DFT results

rhombohedral NbTaLiNaO6 (R3) was studied in GGA-PBE, where its static εr equals 19. Titanium-site manganese in trigonal TiHf2C3 (P-3m1) (1-in-4 replacement) was studied in GGA-PBEsol, where its electronic DOS in a window of about ±0.4 eV centered on the Fermi energy equals 0.176 states/eV per atom, its degree of spin polarisation around EF equals -3.52 %, its net spin magnetisation per cell equals 2.597 Bohr magnetons and its largest on-site spin moment equals 2.362 Bohr magnetons. fcc Pt was studied in r²SCAN, where its modulus of rigidity (Hill average) equals 55.52 GPa, its E_Hill equals 156.0 GPa, its elastic constant C11 equals 330.9 GPa, its elastic constant C12 equals 243.4 GPa, its elastic constant C44 equals 65.11 GPa and its Poisson's ratio (Hill) equals 0.405. In experiments on it, the shear modulus is 64 GPa (approximate, sample dependent), the Young's modulus is 165 GPa (fcc, 298 K, annealed), the C11 is 347 GPa (fcc), the C12 is 250.7 GPa (single crystal, 300 K), the C44 is 76.5 GPa (fcc) and the Poisson's ratio is 0.39 (fcc, 293 K). Within HSE06@PBE, rhombohedral NbTaLi2O6 (R-3) is found to have a calculated energy gap of 4.7 eV. The (010) surface plane of orthorhombic MgSiP2 (Pna2_1) (d_slab = 12.1 Å) was studied in HSE06@PBE, where its calculated lowest direct bandgap equals 2.541 eV. When bulk MgSiP2 (chalcopyrite, I-42d) is measured, the band gap is 2.34 eV (UV-vis-NIR transmittance). A sheet of δ-GaSe (P63mc) (3 layers) was studied in PBE+D3(BJ), where its electron affinity equals 4.1 eV. In experiments on GaSe (phase not stated), the electron affinity is 3.35 eV. Within GGA-PBE, a neutral vacancy (site 3 of 4) in cubic Si (I-43m) (46-atom supercell) is found to have a mean radial shift ⟨Δr⟩ of the defect's first neighbours (negative if inward) of -0.071 Å and a maximum atomic displacement in the host lattice of 0.198 Å. Within LAK, the (111) surface of Cs2GeCl6 (Fm-3m) (22.8 Å film) is found to have a valence band maximum below the vacuum level of 6.9 eV. Within GGA-PBEsol, the (010) surface plane of monoclinic Al5Cu4Fe (C2/m) (d_slab = 8.0 Å) is found to have an electron work function of 4.7 eV. The (100) surface of HfO2 (P42/nmc) (8.9 Å film) was studied in revPBE, where its valence band maximum below the vacuum level equals 4.9 eV. A 2D slab of alpha-SnSe (Pnma) (thickness of 3 layers) was studied in LDA, where its electron affinity equals 4.0 eV. Measurements on SnSe (orthorhombic (GeS-type, Pnma)) find an electron affinity of 4.03 eV ((100) face, photoemission plus optical absorption). Neutral interstitial hydrogen in hexagonal ZnScSi (P-6m2) (supercell size: 36 atoms, reference: pure elements) was studied in r²SCAN, where its formation enthalpy equals -0.1 eV. Within GGA-PBE, the (001) surface plane of tetragonal Co3Fe2 (I4/mmm) (d_slab = 21.3 Å) is found to have an electron work function of 4.1 eV. The (110) surface plane of zinc-blende AlP (d_slab = 11.6 Å) was studied in LDA, where its valence band maximum below the vacuum level equals 5.8 eV. Within LDA, the (11-20) surface plane of trigonal GaAgO2 (P3m1) (d_slab = 6.2 Å) is found to have an average nearest-neighbor distance of 1.915 Å, a distance between the top and bottom atomic planes of the slab of 4.968 Å and a shortest nearest-neighbor distance of 1.764 Å. A (100)-cut slab of CuAl (approximately 11 Å thick, with Ti on the outermost Al sites) was studied in LDA (remark: doubtful), where its electron work function equals 4.2 eV.